Calculations on a slab model of the (11-20) surface of Ni2AsI (roughly 8 angstroms thick, using the ordered phase's crystallographic axes) with GGA-PBE yield a work function φ of 4.62 eV. Calculations on the (100) facet of GaSb (gallium antimonide) (space group I-4m2, no. 119) (13.9 Å thick) with GGA-PBE yield an average DOS within approximately ±0.2 eV of the Fermi level of 0.445 states/eV per atom. With HSE06+D3(BJ), we obtain for Bi3SbS2Te3Se (space group Cm) a theoretical bandgap of 0.62 eV. Calculations on an atomically thin sheet of ε-GaSe (layer count 4) with PBE+D3(BJ) yield a me* of 0.13 mₑ. Experiment gives NbC (Fm-3m) a work function of 3.8 eV. Calculations on the (10-10) surface of NbC (space group P63/mmc) (8.0 Å film) with GGA-PBEsol yield a work function φ of 3.58 eV. With GGA-PBE, we obtain for the (110) surface of tetragonal zircon BiVO4 (space group I41/amd) (7.8 Å film) a mean nearest-neighbour (NN) spacing of 1.831 Å, a distance between the top and bottom atomic planes of the slab of 7.101 Å and a minimum nearest-neighbour distance of 1.677 Å. In the lab, Cu2O (Pn-3m) shows a band gap of 2.0 eV (bulk). Calculations on cuprite Cu2O with HSEsol yield a theoretical bandgap of 2.11 eV. Calculations on a sheet of Bi2Te2S (space group R3m) (2 layers) with PBE+D3(BJ) yield a me* of 0.12 mₑ. As measured, CrTe2 (P-3m1) has a saturation moment per atom of 0.7 μB (magnetisation). Calculations on 1T-CrTe2 (space group P-3m1, no. 164) with LDA yield a magnetic moment per atom of 0.81 Bohr magnetons per atom. Calculations on the (100) surface of SiGe (space group Ama2) (9.8 Å film, hydrogen-capped) with r²SCAN yield a surface formation energy with respect to the bulk and H2 molecules of 0.230 J m-2. With LDA, we obtain for the intermetallic NiAgIn3(11-20) surface (space group P3m1, no. 156) (4.6 Å thick) (remark: doubtful: it includes the strain energy of another functional's geometry) a specific surface energy of 0.91 J m-2. Calculations on the CsCuCl2Br(100) surface (space group Cmcm, no. 63) (10.8 Å thick) with GGA-PBE yield an average DOS within approximately ±0.2 eV of the Fermi level of 0.802 states/eV per atom, a spin polarization around the Fermi energy of -41.14 % and a largest on-site spin moment of 0.450 μB. With SevenNet-l3i5 (machine-learned potential), we obtain for a neutral vacant Ga site in In2GaN3 (indium gallium nitride) (space group Imm2, no. 44) (30-atom supercell, elemental reference states) a defect formation enthalpy ΔHf of 7.19 eV. With GGA-PBE, we obtain for Sb substituting for Si (site 3 of 3) in VSi5C6 (space group P-4m2) (20% Sb) an average DOS within approximately ±0.4 eV of the Fermi level of 0.349 states/eV per atom. Calculations on vacancy-ordered double perovskite Cs2SnI6 with PET-MAD-S 1.6+D3(BJ) (machine-learned potential) yield a ΔEf of -1.34 eV/atom. Calculations on a neutral vacant Ta site in intermetallic TaMo3 (space group R-3m, no. 166) (32-atom supercell) with GGA-PBEsol yield a mean radial displacement of the defect's first coordination shell (positive outward) of -0.057 Å and a maximum change in position of a host atom of 0.113 Å. Calculations on an atomically thin sheet of SnGeSeTe (space group Pmc2_1, no. 26) (number of layers: 1) with PBE0@PBE (remark: doubtful) yield an ionization energy of 4.70 eV. With GGA-PBEsol, we obtain for the (110) facet of HfTiN2 (hafnium titanium nitride) (space group P4/mmm, no. 123) (6.6 Å thick) a specific surface energy of 1.56 J m-2. With HSE06@PBE, we obtain for the (010) facet of MgCd2HgSe4 (magnesium cadmium mercury selenide) (space group Cm, no. 8) (8.6 Å thick) a CBM depth below vacuum of 4.13 eV. With PET-OMat-S (machine-learned potential), we obtain for the (100) facet of CeNi2As2 (cerium nickel arsenide) (space group I4/mmm, no. 139) (4.0 Å thick) a specific surface energy of 0.89 J m-2. With GGA-PBEsol, we obtain for the (100) facet of KLaTiO4 (potassium lanthanum titanium oxide) (space group P4/nmm, no. 129) (3.8 Å thick) an ionization energy of 5.36 eV. Calculations on the (11-20) surface of KInS2 (space group R-3m) (5.9 Å film) with GGA-PBEsol (remark: doubtful: it includes the strain energy of another functional's geometry) yield a specific surface energy of 0.45 J m-2. Calculations on the Al4PBi2Sb(11-20) surface (space group P3m1, no. 156) (6.5 Å thick) with GGA-PBE yield a mean nearest-neighbour (NN) spacing of 2.591 Å, a distance between the top and bottom atomic planes of the slab of 5.142 Å and a minimum nearest-neighbour distance of 2.322 Å. With GGA-PBEsol, we obtain for a substitutional Al dopant in c-Si (1 in every 32 substituted) an a of 5.454 Å, a mean distance between the dopant and its 4 nearest neighbours of 2.427 Å and a relative change in volume per atom of 0.774 %. Calculations on the theta-TaN(11-20) surface (space group P-6m2, no. 187) (7.3 Å thick) with WC yield an average DOS within approximately ±0.2 eV of the Fermi level of 0.523 states/eV per atom. With PBE+D3(BJ), we obtain for Sn4S4Se3Te (space group P3m1, no. 156) an a of 3.772 Å and a c lattice constant of 23.96 Å. In the lab, CdO (Fm-3m) shows a mean surface energy of 0.5 J/m² (rough surface enthalpy from heat of dissolution of powder, heat of solution calorimetry). Calculations on the (001) surface of CdO (space group Fm-3m) (7.1 Å film) with SevenNet-0 (machine-learned potential) yield a specific surface energy of 0.53 J m-2. With GGA-PBEsol, we obtain for the (10-10) facet of BaCa2F6 (barium calcium fluoride) (space group P-3m1, no. 164) (14.0 Å thick) a mean nearest-neighbour (NN) spacing of 2.308 Å, a distance between the top and bottom atomic planes of the slab of 13.29 Å and a minimum nearest-neighbour distance of 2.091 Å. With MACE-MPA-0+D3(BJ) (machine-learned potential), we obtain for BaSrHf2O6 (barium strontium hafnium oxide) (space group Cmcm, no. 63) a bulk modulus K of 161 GPa. With GGA-PBEsol, we obtain for intermetallic Nb3Ir (space group Pm-3n, no. 223) an average DOS within approximately ±0.4 eV of the Fermi level of 0.740 states/eV per atom, a Hill shear modulus of 108.2 GPa, an aggregate Young's modulus Y (VRH) of 282.1 GPa, an elastic constant C11 of 450.6 GPa, an elastic constant C12 of 133.9 GPa and an elastic constant C44 of 83.49 GPa. Calculations on Ta3HfNbC5 (space group Cm) with LAK yield an average DOS within approximately ±0.4 eV of the Fermi level of 0.564 states/eV per atom. With GGA-PBE, we obtain for neutral interstitial N in In5AlN6 (indium aluminum nitride) (space group P3m1, no. 156) (36-atom supercell) (remark: doubtful: the moment doesn't fit the electron count, so bands are partly filled on this k-mesh) a net spin magnetisation per cell of 1.123 μB and a largest on-site spin moment of 0.387 μB.